Calculated properties

Compound, Space group, System, Functional, Remark, Result, experimental value
Al2GaN3, "Cmc21, No. 36", "neutral Ga-on-Al antisite (site 2 of 2), 48-atom cell, μi = μi(pure element)", PET-OMAD-S (machine-learned potential), -, E_f 1.78 eV, -
Zr2HO3, Pn-3m, -, MACE-MPA-0 (machine-learned potential), -, Voigt–Reuss–Hill shear modulus 72.16 GPa; Young's modulus (Voigt–Reuss–Hill average) 194.9 GPa; highest Γ-point phonon frequency of the simulation cell 1015 cm⁻¹; polycrystalline Poisson's ratio ν (Hill average) 0.351; polycrystalline longitudinal sound velocity 7.354 km s⁻¹; transverse wave speed cT in a polycrystalline solid 3.526 km s⁻¹, -
Cu4MgSn, "F-43m, No. 216", "neutral Mg-on-Sn antisite, 24-atom cell, μi = μi(pure element)", AM05, doubtful: it includes the strain energy of another functional's geometry, E_f 0.32 eV, -
SnSi2Ge3, I-4m2, "(100) surface, 4.1 Å film, hydrogen-capped", LDA, -, ionization potential 4.58 eV, -
BeS3SeZn3, "R3m, No. 160", "neutral Zn-on-Be antisite, 32-atom host supercell", PBEsol, -, mean outward displacement of first-shell atoms from the defect site 0.134 Å; displacement d_max of the most displaced host atom 0.158 Å, -
BeBrCl, Ima2, -, PBE+D3(BJ), -, mass density 2.818 g cm⁻³; average nearest-neighbor distance ⟨dNN⟩ 2.080 Å; unit-cell edge length a 5.337 Å; cell length b 5.428 Å; lattice constant c 10.12 Å; Cl–neighbour distance averaged over the 2 closest atoms 2.026 Å, -
tin dioxide (SnO2), -, "slab model of the (001) surface, ~8 Å thick, outermost Sn replaced by Si", PBE, -, ionization potential 7.72 eV, -
Al4CuTi, "P4/nmm, No. 129", "Ti-site Zr, sublattice concentration 1/4", PBE, -, unit-cell edge length a 4.021 Å; lattice constant c 13.79 Å; mean distance between the dopant and its 8 nearest neighbours 2.877 Å; change in cell volume per atom 1.707 %, -
CdNSbSi, "P3m1, No. 156", "(11-20) facet, 7.8 Å thick film", HSE06, -, ionization potential 5.24 eV, -
MgO, Fm-3m, -, r²SCAN+rVV10, -, unit-cell edge length a 4.195 Å, "a = 4.213 Å (300 K, diffraction)"
Ge3HSi, -, "two-dimensional (2D) nanosheet, Br-terminated in place of the outermost H", HSE06, -, EA 4.81 eV, -
Cd3ZnSe2Te2, Cm, "(010) surface, 8.9 Å film", PBE, -, ionization potential 5.48 eV, -